Simulation summary

We ran DFT-PBEsol on orthorhombic Mo₂CrB₁₂ [Immm] and found that its average bond length from Mo to its 12 closest atoms is 2.254 Å.
When orthorhombic CoRh(010) surface [Amm2] (slab thickness = 5.5 Å) is calculated with DFT-r2SCAN (remark: doubtful: it includes the strain energy of another functional's geometry), the specific surface energy is 2.36 J m⁻².
When orthorhombic Ta₂BaO₆(100) surface [Pbam] (slab thickness = 6.1 Å) is calculated with DFT (LDA) (remark: doubtful: it includes the strain energy of another functional's geometry), the specific surface energy is 1.06 J m⁻².
When a neutral In vacancy (VIn) in rhombohedral Al₂InScO₆ [R3] (40-site supercell, all Δμ = 0 relative to the elemental phases) is calculated with LAK (remark: doubtful: it includes the strain energy of another functional's geometry), the defect formation energy is 8.69 eV.
When tetragonal Ni₉PtFe₂ [P4/mmm] is calculated with EAM (force field), the C44 is 116.5 GPa and the polycrystalline Poisson's ratio ν (Hill average) is 0.323.
Experimentally, Al2CoO4 (Fd-3m) has a band gap of 3.9 eV (powder, nanostructure, diffuse reflectance). We ran DFT-HSE06 on an Ag dopant on a Co site (AgCo) in cobalt blue (Al₂CoO₄) (1 out of 8) and found that its calculated largest energy gap near the Fermi level is 4.295 eV, its calculated energy of the lowest unoccupied state relative to the highest occupied state is 0.000 eV, its total spin magnetic moment of the cell is 2 μB and its largest atomic spin magnetic moment is 2.618 μB.
We ran DFT-PBE on trigonal Tl₂As₂TiS₆(101̄0) surface [P3̄] (slab thickness = 11.4 Å) and found that its specific surface energy is 0.25 J m⁻².
We ran DFT-PBEsol on orthorhombic NiPtSi₂(100) surface [Pmn2₁] (slab thickness = 3.5 Å) (remark: doubtful: it includes the strain energy of another functional's geometry) and found that its specific surface energy is 1.97 J m⁻².
When a P dopant on a B site (PB) (6-fold site) in orthorhombic FeB₄ [Pnnm] (6.25% P substitution) is calculated with DFT (LDA), the near-Fermi-level density of states (DOS, window half-width ≈ 0.4 eV) is 0.426 states/eV per atom.
We ran PET-OMat-S (machine-learned potential) on trigonal Sn₂CuAu [P3̄m1] and found that its C44 is 31.89 GPa.
We ran DFT-r2SCAN on tetragonal PbLi₂GeS₄(100) surface [I4̄2m] (slab thickness = 6.5 Å) and found that its electron affinity is 4.29 eV.
We ran DFT-PBE on a neutral Zr vacancy in ZrSnTe4 [P3m1] (24-atom cell) and found that its near-Fermi-level density of states (DOS, window half-width ≈ 0.4 eV) is 0.442 states/eV per atom.
When a Ge dopant on a Si site (GeSi) (8-fold site) in hexagonal Sc₂Y₂Si₃ [P6̄m2] (1 out of 12) is calculated with DFT-PBEsol, the unit-cell edge length a is 4.713 Å, the c-axis length is 8.968 Å, the average of the 8 shortest interatomic distances from the doping site is 2.916 Å and the change in average atomic volume is 0.256 %.
When a (001)-oriented slab of AuO₂ (approx. thickness 7 Å, Cu instead of the outermost Au) is calculated with revPBE, the near-Fermi-level density of states (DOS, window half-width ≈ 0.2 eV) is 1.951 states/eV per atom.
We ran DFT-r2SCAN on monoclinic Ga₂O₃(100) surface (slab thickness = 12.1 Å) and found that its valence band maximum below the vacuum level is 7.39 eV.
We ran DFT (LDA) on a neutral S-on-Sn antisite (SSn) in hexagonal MoSnS₄ [P6̄m2] ((0001)-oriented, in-plane biaxial strain of +2.4%, supercell size 24 atoms) and found that its calculated energy of the lowest unoccupied state relative to the highest occupied state is 0.000 eV.